Compound; Symmetry; Case; Method; Remark; Volume per atom [Å³/atom]; observed
NbWSe4; P-3m1; -; PBE+D3(BJ); -; 20.5; -
BaAg2S2; P-3m1; -3% biaxial strain in the (10-10) plane; DFT (PBEsol); -; 22.3; unstrained BaAg2S2 (P-3m1): volume 23.97 Å³/atom (diffraction)
VNbTi2Si4; Pmmm; under 2.5 GPa pressure; DFT (PBEsol); -; 13.9; -
Ta5Ge3; I4/mcm; -; DFT (PBEsol); -; 16.3; -
Mo2SSe3; P-3m1; under biaxial strain of -1.5% in the (0001) plane; DFT-LDA; -; 18.6; -
TiSiO4; Cmmm; -; PW91; -; 9.4; -
Hf2HgN2; P4mm; -; DFT (PBEsol); -; 18.0; -
HfTiS4; P-3m1; under biaxial strain of +2% in the (0001) plane; r²SCAN+D3(BJ); -; 21.3; -
zinc-blende SnC; F-43m; -; r2SCAN meta-GGA; -; 16.0; -
AuHg3; Pm-3n; -; DFT (PBE); -; 23.2; -
SbB3P4; R3m; under 3 GPa pressure; BLYP; -; 15.7; -
Mo4HgPb; C2/m; -; vdW-DF-C09; -; 17.3; -
anatase HfO2; I41/amd; -; DFT (PBEsol); -; 13.9; HfO2 (P21/c): volume 11.53 Å³/atom (diffraction)
hexagonal La2O3; -; -; PET-MAD-S 1.6 (machine-learned potential); -; 16.3; La2O3 (Ia-3): volume 18.62 Å³/atom (diffraction)
GdTi3F15; R3m; -; PBE+U; -; 13.5; -
MnPtNi2; Pmmm; -0.5% uniaxial strain along [001]; DFT (PBE); -; 12.8; -
Ag3PO4; C2/c; under biaxial strain of +1% in the (010) plane; PET-OMat-S (machine-learned potential); -; 14.6; unstrained Ag3PO4 (P-43n): volume 13.68 Å³/atom (diffraction)
Li2MnV3O8; R3m; under 8 GPa pressure; SevenNet-l3i5 (machine-learned potential); -; 10.2; -
LiCo2GaO4; C2/m; under biaxial strain of +2% in the (001) plane; DFT (PBEsol); -; 9.6; -
CrN; I4/mmm; under 5 GPa pressure; DFT (PBEsol); -; 8.3; CrN (Fm-3m) at ambient pressure: volume 8.92 Å³/atom (diffraction)
TlScF4; P4/mmm; -; DFT-LDA; -; 16.5; -
Ag6SiCrO8; R3; -; PBEsol+U; doubtful: it relaxed to a cell whose proportions differ from the given one's by over 8%; 13.7; -
TaNiSi4; R-3m; -; MACE-MPA-0 (machine-learned potential); -; 14.6; -
HfNiSi2; Pmma; at 3 GPa; PET-MAD-S 1.6 (machine-learned potential); -; 14.4; -